Calculated properties

Compound & Symmetry & System & Theory & Remark & top zone-centre optical mode [cm^-1] & expt. \\
\hline
CsCl-type KBr & - & external pressure of 4 GPa & PBEsol & without LO-TO splitting & 134 & KBr (Fm-3m): highest zone-centre phonon = 115 cm⁻¹ (film, far-infrared transmission) \\
wurtzite BN & - & (10-10) in-plane biaxial strain of -2% & PET-OMAD-S (machine-learned potential) & without LO-TO splitting & 1154 & unstrained BN (hexagonal, P63/mmc): highest zone-centre phonon = 1370 cm⁻¹ (Lorentz oscillator parameters from literature infrared data) \\
PbSrHfTiO6 & Pmm2 & - & SevenNet-l3i5 (machine-learned potential) & without LO-TO splitting & 757 & - \\
Sb2STe2 & R3m & +0.5% biaxial strain in the (0001) plane & LDA & without LO-TO splitting & 205 & - \\
CuScTe2 & R-3m, #166 & - & PBE & without LO-TO splitting & 212 & - \\
GeSnO4 & P21/c & +1.6% biaxial strain in the (001) plane & PBE & without LO-TO splitting & 717 & - \\
ZnSnO3 & R32, #155 & - & PBEsol & without LO-TO splitting & 642 & - \\
Au2HgSiTe4 & I-42m, #121 & - & SevenNet-0 (machine-learned potential) & without LO-TO splitting & 295 & - \\
SbNbO4 & P21/c, #14 & starting from the P-1 structure & r2SCAN & without LO-TO splitting & 893 & - \\
TaZrC2 & R-3m, #166 & - & PET-OMat-S (machine-learned potential) & without LO-TO splitting & 675 & - \\
EuBaHfTiO6 & F-43m & - & MACE-MPA-0 (machine-learned potential) & without LO-TO splitting & 772 & - \\
GaAs & - & (001) in-plane biaxial strain of -3% & GFN1-xTB (tight binding) & without LO-TO splitting & 226 & unstrained GaAs (F-43m): highest zone-centre phonon = 269 cm⁻¹ (far-infrared ellipsometry) \\
LaSbO3 & P21/m, #11 & - & PBE & without LO-TO splitting & 636 & - \\
BVO4 & I-4 & +1.6% uniaxial strain along [110], other dimensions held & PBEsol & without LO-TO splitting & 1087 & - \\
KInF4 & I-4m2, #119 & - & LDA & doubtful; without LO-TO splitting & 536 & - \\
Li2PdAl & F-43m, #216 & - & MACE-MPA-0 (machine-learned potential) & without LO-TO splitting & 406 & - \\
gamma-CuTi-type TiAg & - & +0.75% [100] uniaxial strain & EAM (force field) & without LO-TO splitting & 258 & - \\
CaZn2P2 & P-3m1, #164 & - & PBEsol & without LO-TO splitting & 300 & - \\
Mg3ZnO4 & Pm-3m & - & r2SCAN & without LO-TO splitting & 532 & - \\
tausonite (SrTiO3) & - & (110) in-plane biaxial strain of +0.8% & PET-OMAD-S (machine-learned potential) & without LO-TO splitting & 517 & unstrained SrTiO3 (cubic perovskite, Pm-3m): highest zone-centre phonon = 544 cm⁻¹ (single crystal, 300 K, infrared ellipsometry) \\
SnSi3O8 & Fmm2, #42 & - & PBEsol & without LO-TO splitting & 1190 & - \\
NaInBr4 & P3m1, #156 & - & SevenNet-l3i5+D3(BJ) (machine-learned potential) & without LO-TO splitting & 184 & - \\
fluorite-type ScH2 & Fm-3m & - & PBEsol & without LO-TO splitting & 1208 & - \\
Al3P2As & P3m1, #156 & -0.5% [0001] uniaxial strain & PBE & without LO-TO splitting & 457 & - \\
CdAu2Sn & F-43m, #216 & - & PET-OMat-S (machine-learned potential) & without LO-TO splitting & 103 & - \\
Sr2SnO4 & I4/mmm, #139 & keeping the Sr2TiO4 lattice & PBEsol & without LO-TO splitting & 902 & - \\
Y2Se2Te & I-4m2 & - & PBE & without LO-TO splitting & 218 & - \\
TiAs & Fm-3m, #225 & - & LDA & without LO-TO splitting & 287 & - \\
HgZn2SeTe2 & I-4m2 & - & PBEsol+D3(BJ) & without LO-TO splitting & 212 & - \\
HgMg4S5 & R3m, #160 & - & PBEsol & without LO-TO splitting & 394 & - \\
CsCl-type RuGa & - & - & r2SCAN & without LO-TO splitting & 219 & - \\
Ru & - & (11-20) in-plane biaxial strain of -3.6% & WC & without LO-TO splitting & 329 & - \\